Task: estimate the PET-OMat-S (machine-learned potential) result for NbV2N [C2/m] (remark: without LO-TO splitting).
Answer: highest Γ-point phonon frequency 673 cm⁻¹

Q: What does PET-OMAD-S (machine-learned potential) give for RhPt3Ca2 [R-3m, rhombohedral] (remark: without LO-TO splitting)?
A: The highest Γ-point phonon frequency is 243 cm⁻¹.

Task: estimate the MACE-MPA-0 (machine-learned potential) result for GaLuSe2 [Pm, monoclinic] (remark: doubtful; without LO-TO splitting).
Answer: highest Γ-point phonon frequency 201 cm⁻¹

Q: What does PBEsol give for Zn2BeO3 [Imm2, orthorhombic] (remark: without LO-TO splitting)?
A: The highest Γ-point phonon frequency is 738 cm⁻¹.

Task: estimate the HSE06 result for NiPdGe [P4/nmm, tetragonal] ((110) plane strained biaxially by -0.75%) (remark: without LO-TO splitting).
Answer: highest Γ-point phonon frequency 308 cm⁻¹

Q: What does HSE06 give for CaAl2O4 [P6322] (remark: without LO-TO splitting)?
A: The highest Γ-point phonon frequency is 1086 cm⁻¹.

Task: estimate the PBEsol result for AuMgBa2 [Amm2, orthorhombic] (remark: without LO-TO splitting).
Answer: highest Γ-point phonon frequency 211 cm⁻¹

Q: What does PBEsol give for Sc2MnS2Se2 [P1, triclinic] (remark: without LO-TO splitting)?
A: The highest Γ-point phonon frequency is 343 cm⁻¹.

Q: What does N12 give for InScS2 [P63/mmc, hexagonal] (-4.5% equibiaxial strain in (0001), other strain components zero) (remark: without LO-TO splitting)?
A: The highest Γ-point phonon frequency is 399 cm⁻¹.

Q: What does GFN1-xTB (tight binding) give for SiGe [Imm2, orthorhombic] (remark: without LO-TO splitting)?
A: The highest Γ-point phonon frequency is 378 cm⁻¹.
When Si0.5Ge0.5 (diamond-type random alloy, Fd-3m) is measured, the highest zone-centre phonon is 490 cm⁻¹ (film, 300 K, Raman scattering).

Q: What does PBEsol give for HfMoGe [Pnma] (-1% biaxial strain in the (010) plane) (remark: without LO-TO splitting)?
A: The highest Γ-point phonon frequency is 317 cm⁻¹.

Q: What does PBEsol give for ZnHg2CdTe4 [R3m, rhombohedral] (remark: without LO-TO splitting)?
A: The highest Γ-point phonon frequency is 179 cm⁻¹.

Q: What does PET-MAD-S 1.6 (machine-learned potential) give for AuSr2N [R3m, rhombohedral] (remark: without LO-TO splitting)?
A: The highest Γ-point phonon frequency is 339 cm⁻¹.

Task: estimate the r²SCAN result for Ba2CdF6 [P-3m1] (remark: without LO-TO splitting).
Answer: highest Γ-point phonon frequency 443 cm⁻¹

Task: estimate the HSE06 result for Sn2NiRhCa [I-4m2, tetragonal] (remark: without LO-TO splitting).
Answer: highest Γ-point phonon frequency 236 cm⁻¹

Q: What does PBEsol give for ZrZnCu2S2Te2 [Fmm2, orthorhombic] (under 4 GPa) (remark: without LO-TO splitting)?
A: The highest Γ-point phonon frequency is 423 cm⁻¹.

Q: What does LDA give for SnGe2Si5 [P3m1, trigonal] (remark: without LO-TO splitting)?
A: The highest Γ-point phonon frequency is 481 cm⁻¹.

Q: What does r²SCAN give for Ca4PTe2Cl [I4/mmm, tetragonal] (remark: without LO-TO splitting)?
A: The highest Γ-point phonon frequency is 305 cm⁻¹.

Task: estimate the PBEsol result for Ga3RuCaLi [R3m, rhombohedral] (remark: without LO-TO splitting).
Answer: highest Γ-point phonon frequency 348 cm⁻¹

Task: estimate the PBEsol result for Sr3Na3AsSb2 [P-62m, hexagonal] (under 4.5 GPa) (remark: without LO-TO splitting).
Answer: highest Γ-point phonon frequency 234 cm⁻¹

Task: estimate the HSE06 result for Zn3AgKO4 [Cm, monoclinic] ((010) plane strained biaxially by +2.4%) (remark: without LO-TO splitting).
Answer: highest Γ-point phonon frequency 578 cm⁻¹

Q: What does PBEsol give for ZnCd4S2Se3 [R3m] (-2% biaxial strain in the (0001) plane) (remark: without LO-TO splitting)?
A: The highest Γ-point phonon frequency is 299 cm⁻¹.

Task: estimate the rigid-ion Morse (force field) result for SrO [P63/mmc] (on the lattice of BaO) (remark: without LO-TO splitting).
Answer: highest Γ-point phonon frequency 298 cm⁻¹
Measurements on unstrained SrO (Fm-3m) find a highest zone-centre phonon of 224.2 cm⁻¹ (TO mode).

Q: What does r²SCAN give for PbCdTe2 [R-3m, rhombohedral] (remark: without LO-TO splitting)?
A: The highest Γ-point phonon frequency is 114 cm⁻¹.

Task: estimate the LDA result for 2H-silver (+0.75% shear, axes [11-20] and [0001]) (remark: without LO-TO splitting).
Answer: highest Γ-point phonon frequency 182 cm⁻¹

Task: estimate the PBEsol result for RuWTa [Amm2, orthorhombic] (remark: without LO-TO splitting).
Answer: highest Γ-point phonon frequency 224 cm⁻¹

Q: What does SevenNet-0 (machine-learned potential) give for GaRuSr2O6 [Fm-3m, cubic] (remark: not the ground state; without LO-TO splitting)?
A: The highest Γ-point phonon frequency is 760 cm⁻¹.

Q: What does PBEsol give for Ag3PtSc4 [P4/mmm, tetragonal] (remark: without LO-TO splitting)?
A: The highest Γ-point phonon frequency is 253 cm⁻¹.

Task: estimate the PBEsol result for SnSiO4 [I-4, tetragonal] ((001) plane strained biaxially by +3%) (remark: without LO-TO splitting).
Answer: highest Γ-point phonon frequency 941 cm⁻¹

Q: What does PET-MAD-S 1.6 (machine-learned potential) give for GaB2P3 [Imm2] (remark: without LO-TO splitting)?
A: The highest Γ-point phonon frequency is 728 cm⁻¹.

Task: estimate the PBEsol result for 2H-germanium (+1.5% shear, axes [0001] and [11-20]) (remark: without LO-TO splitting).
Answer: highest Γ-point phonon frequency 288 cm⁻¹
When unstrained Ge (4-layer polytype, P63/mmc) is measured, the highest zone-centre phonon is 299 cm⁻¹ (powder, Raman).

Q: What does MACE-MPA-0 (machine-learned potential) give for Sc3ZnAl2 [P4/mmm] (+3% biaxial strain in the (110) plane, other dimensions held) (remark: without LO-TO splitting)?
A: The highest Γ-point phonon frequency is 257 cm⁻¹.